First-principles data

MnTi4Zr in No. 12 by PBEsol -> bulk modulus K 128 GPa
Ti6ZrHfGe4 in No. 38 by PET-OMAD-S (machine-learned potential) -> bulk modulus K 124 GPa
In5N4P in No. 160 by PBEsol -> bulk modulus K 113 GPa
GaZnNS in No. 26 by PBEsol -> bulk modulus K 119 GPa
IrTi2 in No. 139 by PET-OMat-S (machine-learned potential) -> bulk modulus K 173 GPa
Ga2AlNi6Y6 in No. 71 by PET-OMat-S (machine-learned potential) -> bulk modulus K 89 GPa
Zn3Se2S in No. 119 by PBEsol -> bulk modulus K 70 GPa
SrSbO2Cl in No. 11 by SevenNet-0 (machine-learned potential) -> bulk modulus K 33 GPa
Cd5Zn3SeTe7 in No. 25 by Stillinger-Weber (force field) -> bulk modulus K 49 GPa
Al2Mo2TaW3 in No. 25 by EAM (force field) -> bulk modulus K 247 GPa
BaSrSH2 in C2/m by PET-MAD-S 1.6 (machine-learned potential) -> bulk modulus K 41 GPa
Cd4PdZnPt6Y4 in No. 8 by PET-MAD-S 1.6 (machine-learned potential) -> bulk modulus K 105 GPa
AlMo in No. 129 by SevenNet-l3i5 (machine-learned potential) -> bulk modulus K 159 GPa
BaCaHgBi2 in Cmc21 by r2SCAN -> bulk modulus K 33 GPa
Lu4Te2SeS in No. 10 by r2SCAN -> bulk modulus K 80 GPa
Mn3Al3Si2Ge in Fmm2 by SevenNet-0 (machine-learned potential) -> bulk modulus K 158 GPa
WMoU2B8 in No. 38 by PET-OMat-S (machine-learned potential) -> bulk modulus K 244 GPa
CoW4MoTa6 in No. 44 by PBEsol -> bulk modulus K 255 GPa
Nb2TiZrSi8 in No. 21 by PET-OMat-S (machine-learned potential) -> bulk modulus K 151 GPa
W2ZrO8 in No. 12 by PET-OMat-S (machine-learned potential) -> bulk modulus K 52 GPa; vs observed: W2ZrO8 (alpha, cubic, P213): bulk modulus = 75.5 GPa (single crystal, 300 K, pulse-echo ultrasound)
Zn2PdAgTi8 in No. 139 by PBEsol -> bulk modulus K 132 GPa
ZrMoO4 in I41/amd by PBEsol -> bulk modulus K 272 GPa
AuInTe2 in Pccm by PBEsol+D4 (remark: doubtful: it relaxed to a cell whose proportions differ from the given one's by over 8%) -> bulk modulus K 27 GPa
PtTaGe in No. 11 by MACE-MPA-0 (machine-learned potential) -> bulk modulus K 154 GPa